With HSE, we obtain for FeSi-type RuGe a theoretical energy gap of 0.60 eV. In experiments on it, the band gap is 0.15 eV (B20 cubic, ceramic, electrical resistivity).

With GGA-PBEsol, we obtain for Rb<sub>6</sub>ClBr<sub>5</sub> [C2/m, no. 12] (-0.5% (100) biaxial strain) a hole effective mass (harmonic mean over directions) of 1.111 m0, an elastic strain energy of 0.227 meV/atom and a mean biaxial stress (tension positive) of -0.183 GPa.

Calculations on Pb<sub>2</sub>SnTiO<sub>6</sub> [Pmm2, no. 25] (+4.5% [100]/[010] shear strain) with HSEsol yield a theoretical smallest direct gap of 2.987 eV.

With PET-MAD-S 1.6 (machine-learned potential), we obtain for AlCu [R-3m, no. 166] a ΔE relative to P-1 of 116.5 meV/atom.

With r²SCAN, we obtain for Zn<sub>2</sub>SeTe [R3m, no. 160] an atomic volume of 25.6 Å3/atom.

Calculations on anatase-type zirconia with GW (G0W0 from PBE) yield a theoretical energy gap of 5.68 eV. In experiments on ZrO2 (phase not stated), the band gap is 5.8 eV.

Calculations on Ti<sub>5</sub>TaO<sub>10</sub> [Amm2, no. 38] with r²SCAN yield an E<sub>form</sub> of -3.07 eV per atom.

Calculations on IrGe [Pnma, no. 62] with r²SCAN yield a longest Ir–neighbour distance in the first coordination sphere of 3.186 Å.

Calculations on B4 magnesium oxide with PBEsol+D3 yield an average electron effective mass of 0.32 m0.

With r²SCAN, we obtain for Pd<sub>2</sub>Ni<sub>6</sub>Ge<sub>7</sub>Si [Pm, no. 6] (+1% (001) biaxial strain) a longest Ni–neighbour distance in the first coordination sphere of 2.928 Å and a strain along the (001) plane normal of -1.016 %.

With r²SCAN, we obtain for tungsten disulfide [P4<sub>2</sub>/mnm, no. 136] a density of electronic states g(E) within roughly 0.2 eV on either side of the Fermi level of 0.504 states/eV per atom.

Calculations on sodium iodide [Fm-3m, no. 225] (+1% (111) biaxial strain, out-of-plane dimension fixed) with AM05 yield a hole effective mass (harmonic mean over directions) of 0.823 m0, an elastic strain energy of 0.142 meV/atom and a mean biaxial stress (tension positive) of 0.318 GPa.